| compound | symmetry | system | functional | remark | result | experimental value |
|---|---|---|---|---|---|---|
| Sc3AsS2 | P-3m1 | (10-10) surface, 6.4 Å film | r2SCAN meta-GGA | - | specific surface energy 1.32 J/m² | - |
| MoYN3 | Pmc21, no. 26 | (010) facet, 11.8 Å film | r2SCAN meta-GGA | - | computed bandgap 1.41 eV | - |
| Al4PtGe | P4/mmm, no. 123 | - | DFT-LDA | doubtful: it includes the strain energy of another functional's geometry | formation energy -0.47 eV atom⁻¹ | - |
| PdSrGe3 | Fmm2, no. 42 | - | r2SCAN meta-GGA | - | volume 20.6 Å^3/atom | - |
| LaRuGe3 | I4mm | (100) surface, 8.8 Å film | HSE03+SOC | - | computed bandgap 0.00 eV | - |
| Be4RbAs3 | P4/mmm, no. 123 | neutral Be antisite on the As site (Be_As) (8-fold site), 64-atom cell, from the pure elements | r2SCAN meta-GGA | doubtful | E_form 2.58 eV | - |
| chromium(III) nitride | I4/m, no. 87 | W substitutional on Cr (W_Cr), 1 in 12 | optB88-vdW | - | DOS near E_F (about ±0.4 eV) 0.717 states/eV per atom | - |
| PtTe | R-3m, no. 166 | W substitutional on Pt (W_Pt), 1 in 14 | optB88-vdW | doubtful: it includes the strain energy of another functional's geometry | ΔE_sub 1.17 eV | - |
| Hg3Cd2S3Se2 | Imm2, no. 44 | neutral Se vacancy defect (v_Se) (site 1 of 2), 30-atom cell, from the pure elements | HSE06 hybrid DFT | doubtful: it includes the strain energy of another functional's geometry | E_form 2.13 eV | - |
| Rh2Nb2AsP | P21/m, no. 11 | - | optB86b-vdW | - | DOS near E_F (about ±0.4 eV) 0.611 states/eV per atom | - |
| Ir2Ru2La2AsP3 | C2, no. 5 | - | DFT (PBEsol) | - | computed bandgap 0.00 eV | - |
| Sb6SeTe8 | C2/m, no. 12 | 2D sheet, 1 layer | TASK | - | conduction band minimum below the vacuum level 3.73 eV | - |
| GaLa2Te | Cmcm, no. 63 | Cd substitutional on Ga (Cd_Ga), 1 in 8 | r2SCAN meta-GGA | - | DOS near E_F (about ±0.4 eV) 0.742 states/eV per atom | - |
| Pd5Sr2P2 | P4/mmm, no. 123 | La substitutional on Sr (La_Sr) (16-fold site), 1 in 8 | DFT (PBEsol) | - | ΔE_sub -0.91 eV | - |
| RhZnYGe2 | I-4m2, no. 119 | neutral Rh vacancy defect (v_Rh), 25-atom cell | OFR2 | - | DOS near E_F (about ±0.4 eV) 0.384 states/eV per atom | - |
| V2Nb2C3 | C2/m, no. 12 | (001) facet, 14.9 Å film | HSE06 hybrid DFT | - | work function Φ 3.63 eV | - |
| InHf6N | R-3, no. 148 | - | r2SCAN meta-GGA | - | DOS near E_F (about ±0.4 eV) 0.709 states/eV per atom | - |
| AgPd6Fe2 | - | film with its surfaces parallel to the (001) planes, about 8 Å thick (on the ordered crystal's own axes) | MS0 | - | DOS near E_F (about ±0.2 eV) 0.635 states/eV per atom; spin polarization near E_F -51.52 %; largest on-site spin moment 3.493 Bohr magnetons | - |
| Ta2YN4 | Cmcm, no. 63 | neutral Y vacancy defect (v_Y), 42-atom cell, from the pure elements | r2SCAN meta-GGA | - | E_form 4.31 eV | - |
| Cu2GeS3 | Imm2 | Sb substituting for S (next to 3 Cu and 1 Ge), 1 in 15 | DFT (PBEsol) | - | DOS near E_F (about ±0.4 eV) 0.229 states/eV per atom | - |
| Cu4Ni3Co | Cmm2, no. 35 | - | r2SCAN meta-GGA | - | lattice parameter a 5.035 Å; lattice constant b 6.997 Å; c-axis lattice parameter 5.011 Å | - |
| ZnAu2MgSr | C2, no. 5 | - | DFT (PBEsol) | - | DOS near E_F (about ±0.4 eV) 0.461 states/eV per atom | - |
| VInMgCl6 | P312, no. 149 | (11-20) facet, 9.5 Å film | HSE06 hybrid DFT | - | conduction band minimum below the vacuum level 4.93 eV | - |
| Zn4PdIr2 | I4/mmm, no. 139 | Ag substitutional on Pd (Ag_Pd), 1 in 4 | r2SCAN meta-GGA | - | DOS near E_F (about ±0.4 eV) 0.254 states/eV per atom | - |
| AsS2 | C2 | sheet, 2 layers | optB88-vdW | doubtful: the cells may differ in a second way, such as a distortion that only some of them made, so their differences needn't come from the stated change | conduction band minimum below the vacuum level 3.74 eV | - |
| Sn2Mg2GeO8 | C2/m, no. 12 | (100) facet, 15.0 Å film | r2SCAN meta-GGA | - | conduction band minimum below the vacuum level 3.29 eV | - |
| fergusonite LaNbO4 | C2/c | Ge substituting for Nb, 1 in 4 | HSE06 hybrid DFT | - | computed largest gap near E_F 4.871 eV; computed energy separation between the highest filled and lowest empty states 0.131 eV; total spin moment per cell 1 Bohr magnetons; largest on-site spin moment 0.336 Bohr magnetons | undoped LaNbO4 (monoclinic fergusonite, C2/c): band gap 4.35 eV (powder, UV-vis diffuse reflectance) |
| Ni2CoSe4 | C2/m, no. 12 | (010) facet, 9.0 Å film | HSE06 hybrid DFT | - | work function Φ 5.22 eV | - |
| Cd2BaRb2SeS3 | Cm, no. 8 | - | PET-MAD-S 1.6 (machine-learned potential) | - | transverse sound velocity v_t of the polycrystalline aggregate 1.613 km s⁻¹; elastic Debye temperature θ_D 167.2 K | - |
| Mo3TaTi | Fmm2, no. 42 | (010) facet, 9.1 Å film | CHGNet 0.3.0 (machine-learned potential) | - | specific surface energy 1.75 J/m² | - |
| Al4CuTi2 | R3m, no. 160 | (11-20) facet, 4.2 Å film | DFT (PBEsol) | doubtful: the cells may differ in a second way, such as a distortion that only some of them made, so their differences needn't come from the stated change | work function Φ 4.07 eV | - |
| MoWS3Se | - | 2D sheet | HISS | doubtful | ionisation energy 6.49 eV | - |